GLLB-SC run on zinc-blende CSi, +1.5% isotropic strain within the (110) plane finished: computed band gap = 2.34 eV; vs observed: unstrained CSi (F-43m): band gap = 2.3 eV
r²SCAN run on In2AlN3 (P-3m1) finished: computed band gap = 1.65 eV
PET-OMAD-S (machine-learned potential) run on NaN3 (R-3m) (remark: without LO-TO splitting) finished: highest-frequency Γ mode without LO–TO splitting = 2192 cm⁻¹
GGA-PBEsol run on Al3Mg5 (Amm2, #38) finished: bulk modulus B = 51 GPa
SevenNet-0 (machine-learned potential) run on CuTaW2 (P4mm, #99) finished: elastic stiffness coefficient c44 = 44.68 GPa, Poisson's ratio νH in the Hill approximation = 0.436, longitudinal acoustic velocity (polycrystalline average) = 4.013 km/s, transverse sound velocity vt of the polycrystalline aggregate = 1.353 km/s, Debye temperature from elastic constants = 183.9 K
r²SCAN run on CNNaO (R3m, #160) finished: cell length a = 3.561 Å, lattice constant c = 15.07 Å, ρ = 1.957 g/cm³, average nearest-neighbour interatomic distance = 1.504 Å; vs observed: a = 3.576, c = 15.1 Å, density = 1.937 g/cm³ (F5_1 type)
GGA-PBEsol run on Ca3NSb (Pm-3m) finished: Poisson's ratio νH in the Hill approximation = 0.169, longitudinal acoustic velocity (polycrystalline average) = 5.904 km/s, transverse sound velocity vt of the polycrystalline aggregate = 3.728 km/s, Debye temperature from elastic constants = 434.1 K
GGA-PBEsol run on zinc-blende BN, +1% biaxial strain in (111), no Poisson relaxation finished: harmonic mean of the directional hole effective masses = 0.521 m_0, energy relative to the unstrained structure = 3.791 meV atom⁻¹, average in-plane stress (σxx + σyy)/2 (tensile > 0) = 10.26 GPa
GGA-PBEsol run on GaInN2 (P3m1, #156), +2.4% biaxial strain in (0001), no Poisson relaxation finished: average nearest-neighbour interatomic distance = 2.020 Å, shortest N–neighbor distance in the first coordination shell = 1.945 Å, distance from N to its farthest first-shell neighbor = 2.191 Å
r²SCAN run on AlCuPt2 (I-4m2, #119) finished: computed band gap = 0.00 eV
GGA-PBEsol run on MoTa (P4/nmm, #129) finished: ρ = 14.04 g/cm³, average nearest-neighbour interatomic distance = 2.746 Å, cell length a = 3.184 Å, lattice constant c = 6.461 Å, average distance from the Ta site to its 8 nearest neighbors = 2.797 Å
GGA-PBEsol run on Al2NbTi (I4/mmm, #139) finished: direction-averaged ρλ = 10.15 10⁻¹⁶ Ω m², product of resistivity and electron mean free path in the ab plane = 10.96 10⁻¹⁶ Ω m², ρ0λ along c = 8.858 10⁻¹⁶ Ω m², Poisson's ratio νH in the Hill approximation = 0.303
r²SCAN run on AuHf2 (I4/mmm, #139), +2.4% isotropic strain within the (001) plane finished: average volume per atom = 20.6 Å³ per atom; vs observed: unstrained AuHf2 (I4/mmm): volume = 20.19 Å³/atom (diffraction)
GGA-PBEsol run on rhombohedral Sb (R-3m, #166), +1% isotropic strain within the (0001) plane finished: average volume per atom = 30.2 Å³ per atom; vs observed: unstrained Sb (R-3m): volume = 30.14 Å³/atom (diffraction)
MS2 run on rock-salt ScP (Fm-3m) finished: density of states within about 0.2 eV of the Fermi energy = 0.102 states/eV per atom
PBE+D3 run on zinc-blende AlSb, +3% [110] uniaxial strain finished: average volume per atom = 30.2 Å³ per atom; vs observed: unstrained AlSb (F-43m): volume = 28.86 Å³/atom (diffraction)
LDA run on BInP2 (P-4m2, #115) finished: elastic stiffness coefficient c44 = 72.65 GPa, Poisson's ratio νH in the Hill approximation = 0.271, Vickers hardness HV from an empirical formula = 8.715 GPa, longitudinal acoustic velocity (polycrystalline average) = 6.350 km/s, transverse sound velocity vt of the polycrystalline aggregate = 3.559 km/s, Debye temperature from elastic constants = 457.8 K
GGA-PBEsol run on Al3PSb2 (I-4m2, #119), [001]–[100] shear strain: +1.12% (remark: without LO-TO splitting) finished: highest-frequency Γ mode without LO–TO splitting = 380 cm⁻¹
GGA-PBEsol run on CHfNNb (P3m1, #156) finished: bulk modulus B = 290 GPa
GGA-PBE run on C2SiZr (R3m, #160), uniaxial ε_[0001] = +2.25%, ε⊥ = 0 finished: computed minimum direct band gap = 0.965 eV
GGA-PBEsol run on Ti2VC3 (I4/mmm) finished: lowest zone-center optical phonon frequency (negative if imaginary) = 258.6 cm⁻¹, 300 K lattice-scattering resistivity in the basal plane = 34.14 μΩ-cm, phonon resistivity ρph parallel to c at T = 300 K = 23.53 μΩ-cm, electron-phonon coupling parameter = 0.609, electron mean free path (EMFP) at 300 K = 4.570 nm
LDA run on Hg4S3Te (P-43m, #215) finished: average volume per atom = 26.9 Å³ per atom
GGA-PBEsol run on Os (P63/mmc, #194), -1.6% isotropic strain within the (0001) plane finished: cell length a = 2.684 Å, lattice constant c = 4.341 Å, ρ = 23.32 g/cm³, average nearest-neighbour interatomic distance = 2.667 Å, shortest Os–neighbor distance in the first coordination shell = 2.667 Å, distance from Os to its farthest first-shell neighbor = 2.684 Å; vs observed: unstrained Os (P63/mmc): density = 22.59 g/cm³ (at STP); unstrained Os (hexagonal, P63/mmc): a = 2.74 Å
GGA-PBE run on CaCu2Sb2 (P-3m1, #164) finished: average volume per atom = 23.9 Å³ per atom